Calculated properties

When cubic perovskite CdCsF3 (+1.2% axial strain in the [001] direction) is calculated with GLLB-SC, the calculated E_g is 6.30 eV. We ran GGA-PBE on Ti3Pt3Ge2Si (P3m1) (-1% biaxial strain in the (0001) plane) and found that its strain energy is 3.238 meV atom⁻¹ and its average of the two in-plane principal stresses (tension taken as positive) is -2.983 GPa. We ran r2SCAN+SOC on Ba2ZrTiO6 (P4/mmm) (at 4 GPa) and found that its calculated E_g is 2.74 eV. As measured, Ba2ZrTiO6 (alloy, Pm-3m) at ambient pressure has a band gap of 3.3 eV (diffuse reflectance). We ran GGA-PBEsol on ordered W0.25Mo0.75C (P6_3/mmc, hexagonal) (-1.2% (0001) biaxial strain) and found that its calculated E_g is 0.00 eV. When 4H-SZn (input structure: variant 2 in space group P63mc) is calculated with revPBE (remark: doubtful: it includes the strain energy of another functional's geometry), the relative energy E_rel vs. the P63mc (form 1) polymorph is 0.74 meV atom⁻¹. We ran SevenNet-l3i5 (machine-learned potential) on S2SeSn4Te (Pm, monoclinic) (remark: doubtful: it includes the strain energy of another functional's geometry) and found that its enthalpy of formation is -0.37 eV per atom. When Ta7TiC8 (Pmmm) (+1.6% biaxial strain in the (001) plane, other dimensions held) is calculated with GGA-PBE, the ⟨d_NN⟩ is 2.243 Å, the smallest first-neighbour distance of carbon is 2.228 Å and the longest C–X distance (X = first-shell neighbor) is 2.271 Å. When Ag2AsIPb (P3m1, trigonal) is calculated with AM05, the average electron effective mass is 0.12 m_0. When ordered Ge0.1875Si0.8125 (Pm, monoclinic) is calculated with GGA-PBE, the calculated lowest direct band-gap energy E_dir is 0.698 eV. When PbCdSSe (R3m) (+2% biaxial strain in the (11-20) plane) is calculated with PET-OMAD-S (machine-learned potential), the strain energy is 5.071 meV atom⁻¹ and the average of the two in-plane principal stresses (tension taken as positive) is 1.646 GPa. We ran SevenNet-0 (machine-learned potential) on Sc2V (P-6m2) and found that its enthalpy of formation is 0.29 eV per atom. When B20 CoSi (P2_13, cubic) (+0.5% (111) biaxial strain) is calculated with GGA-PBE, the strain energy is 0.635 meV atom⁻¹ and the average of the two in-plane principal stresses (tension taken as positive) is 2.027 GPa.